| Compound | Symmetry | System | Method | Remark | Result | measured |
|---|---|---|---|---|---|---|
| ferroelectric Sn₂P₂S₆ | - | - | PBEsol | - | volume 22 Å³/atom | volume 22.86 Å³/atom (diffraction) |
| Pb | Fm3̄m, cubic | - | optB86b-vdW | - | longitudinal speed of sound 2.34 km/s; transverse speed of sound 1.05 km/s; Debye temperature 111 K | longitudinal speed of sound 2160 m/s (298 K, annealed), transverse speed of sound 700 m/s (rolled), Debye temperature 90 K (bulk value, not surface) |
| Cd₄As₂Br₃ | Pa3̄, cubic | - | MS2 | - | formation energy -0.5 eV/atom | - |
| double perovskite Cs2NaFeCl6 | Fm-3m | - | PBE+U | the highest of several | LO phonon at Γ 274 cm⁻¹ | - |
| B₆P | R3̄m, rhombohedral | on the r2SCAN structure | HSE06 with spin-orbit coupling | - | computed band gap 3.2 eV | band gap 3.4 eV (rhombohedral, 298 K, indirect) |
| ZnTe | F4̄3m, cubic | - | PBE0 | - | TO phonon at Γ 175 cm⁻¹ | zone-centre TO phonon 182.5 cm⁻¹ (300 K, FTIR reflectivity fit) |
| KCN | Pmmn | - | LDA | - | lattice constant a 4.011 Å; lattice constant b 5.853 Å; lattice constant c 5.184 Å | a = 4.2 Å (neutron diffraction, on the paper's own axes) |
| Na₃Li(SO₄)₂·6H₂O | R3c, rhombohedral | - | HSEsol | - | bulk modulus 33 GPa | - |
| Ba6Al4(B6O13)(B6O14)(BO3)2 | P-1 | on the r2SCAN structure | DD-RSH-CAM with spin-orbit coupling | - | computed least direct gap 8.74 eV | - |
| C15 ZrMo2 | Fd-3m | - | r2SCAN+D3 | - | magnetic moment 0.0 μB/atom | - |
| CaZn2P2 | P-3m1 | - | r2SCAN | - | lattice constant a 4.013 Å; lattice constant c 6.812 Å | a = 4.038, c = 6.836 Å (trigonal P-3m1 Zintl phase, powder X-ray diffraction refinement) |
| orthorhombic LuFeO₃ | - | - | r2SCAN0 | - | volume 11 Å³/atom | volume 10.94 Å³/atom (diffraction) |
| cubic La₂O₃ | - | - | HSE06 | - | computed least direct gap 5.12 eV | La2O3 (C-form, Ia-3): optical gap 5.6 eV (film, onset of strong absorption, UV absorption edge) |
| RbFeMo2O8 | P-3m1 | - | revTPSS | - | formation energy -1.8 eV/atom | - |
| scheelite-type CaWO₄ | - | - | HSE06, corrected for spin-orbit coupling | - | computed least direct gap 5.79 eV | - |
| perovskite CaSnO₃ | - | - | r2SCAN | - | formation energy -2.5 eV/atom | - |
| type-I clathrate K₄Si₂₃ | - | - | r2SCAN+D4 | - | formation energy 0.0 eV/atom | - |
| FeTe₂O₅Br | P2₁/c, monoclinic | - | r2SCAN+U+rVV10 | - | spin moment of Fe 3.94 μB | ordered moment 4.02 μB (single crystal, for Fe, amplitude of incommensurate modulated moment, combined 1.8 K and 5 K data, neutron diffraction) |
| Cu₂SnS₃ | Cc, monoclinic | - | revPBE+D3 | - | formation energy -0.3 eV/atom | formation enthalpy -263.8 kJ/mol (powder, measured enthalpy of 2CuS + SnS reaction) |
| fluorite EuF₂ | - | - | RPBE | - | TO phonon at Γ 137 cm⁻¹ | zone-centre TO phonon 203 cm⁻¹ (fluorite, 80 K) |
| berthierite (FeSb₂S₄) | Pnma, orthorhombic | - | B3LYP | in its own antiferromagnetic order | magnetic moment 0.0 μB/atom | - |
| YBCO (Ba2YCu3O7) | - | - | revTPSS | - | lattice constant a 3.814 Å; lattice constant b 3.893 Å; lattice constant c 11.547 Å | a = 3.813, b = 3.881, c = 11.633 Å (diffraction, on the paper's own axes) |
| CeB₆ | Pm3̄m, cubic | - | AM05 | - | longitudinal speed of sound 8.26 km/s; transverse speed of sound 4.93 km/s; Debye temperature 729 K | Debye temperature 390 K |
| Sc₂Co | I4/mcm, tetragonal | - | vdW-DF3-opt2 | - | magnetic moment 0.0 μB/atom | - |
| EuOs4Sb12 | Im-3 | - | B3LYP | - | spin moment of Eu 6.97 μB; spin moment of Os 0.00 μB | - |
| EuSe₂ | I4/mcm, tetragonal | - | LDA | - | volume 24 Å³/atom | - |
| B2 MgAg | - | - | rev-vdW-DF2 | - | elastic constant C33 85.5 GPa; elastic constant C44 49.5 GPa; elastic constant C66 49.5 GPa | C44 48 GPa (B2, single crystal, 298 K) |
| half-Heusler LaPdBi | - | - | SCAN | - | formation energy -1.1 eV/atom | - |
| rock-salt LiBr | Fm3̄m, cubic | - | B3LYP | - | elastic constant C33 34.8 GPa; elastic constant C44 19.8 GPa; elastic constant C66 19.8 GPa | C44 19.1 GPa (rock salt, single crystal) |
| Rb₅Li₆B₁₁O₂₂ | C2, monoclinic | - | PBE0 | - | computed least direct gap 6.94 eV | - |
| InSb2S4Cl | C2/m | - | r2SCAN0 | - | formation energy -0.6 eV/atom | - |
| beta-KBiSe₂ | - | - | r2SCAN0 | - | formation energy -0.9 eV/atom | - |